cubic SrTiO3 [Pm-3m] (at 6 GPa) was studied in PBE, where its calculated minimum vertical band gap equals 2.282 eV. As measured, SrTiO3 (cubic perovskite, Pm-3m) at ambient pressure has a smallest direct gap of 3.77 eV (single crystal, 300 K, spectroscopic ellipsometry).